Calculated properties

Calculations on the (001) surface plane of B20 CoGe (4.6 Å thin film) with GGA-PBE yield a calculated energy band gap of 0.00 eV. As measured, bulk CoGe (P213) has a band gap of 0 eV (metallic, no gap).
Calculations on the (10-10) surface plane of 2H-AlP (16.8 Å thin film) with MS2 yield a calculated energy band gap of 2.22 eV. In experiments on bulk AlP (zincblende, F-43m), the band gap is 2.45 eV (298 K, indirect).
Calculations on the (11-20) surface plane of Al2 C1 Te1 [R3m] (9.1 Å thin film) with HSEsol yield a calculated energy band gap of 1.08 eV.
With PBE+D3(BJ), we obtain for an ultrathin sheet of As2 I2 Mo1 W1 [Pm] (1-layer) a calculated energy band gap of 0.00 eV.
With PBEsol+D3(BJ), we obtain for the (0001) surface of LiZn3 [P63/mmc] (6.4 Å film) a calculated energy band gap of 0.00 eV.
With HSE06@PBE, we obtain for the (110) surface of InAlN2 [I-42d] (8.3 Å film) a calculated energy band gap of 1.99 eV. When Al0.5In0.5N (alloy, wurtzite, P63mc) is measured, the optical gap is 2.56 eV (film, sputtered on sapphire, degenerate n-type 10^20-10^21 cm-3, Burstein-Moss shifted).
Calculations on the (11-20) surface plane of Cd1 Se3 Te2 Zn4 [R3m] (4.2 Å thin film) with optB88-vdW yield a calculated energy band gap of 2.65 eV.
Calculations on the (0001) surface plane of beta-Si3N4 (5.8 Å thin film) with HSE06 hybrid DFT yield a calculated energy band gap of 3.66 eV. In the lab, bulk Si3N4 (amorphous) shows a band gap of 5.0 eV (approximate value).
Calculations on alpha-Na2CO3 with PBEsol+D3 yield a calculated energy band gap of 3.37 eV.
With HSE06 hybrid DFT, we obtain for the (110) surface of chalcopyrite CuInSe2 [I-42d] (4.1 Å film) a calculated energy band gap of 2.26 eV. Experimentally, bulk CuInSe2 (I-42d) has a band gap of 1.04 eV (298 K).
Calculations on Co9 Mo1 Ta2 [R3m] with GGA-PBE yield a calculated energy band gap of 0.00 eV.
Calculations on a sheet of CrSeTe [P3m1] (1 layer) with GGA-PBEsol yield a calculated energy band gap of 0.00 eV.
Calculations on TiZrSn2S8 [C2/m] with SCAN yield a calculated energy band gap of 0.41 eV.
With PBE+D3(BJ), we obtain for an ultrathin sheet of Ga1 S1 [P-6m2] (4-layer stack) a calculated energy band gap of 1.73 eV. As measured, Ga1 S1 (hexagonal layered, P63/mmc) has an optical gap of 3.02 eV (few layers, film, 2 layers, UV-visible absorption spectroscopy).
With HSE06 hybrid DFT, we obtain for Ge1 O6 Si2 [C2] a calculated energy band gap of 6.70 eV.
Calculations on Cd2ZnTe3 [Imm2] with GGA-PBE yield a calculated energy band gap of 0.80 eV.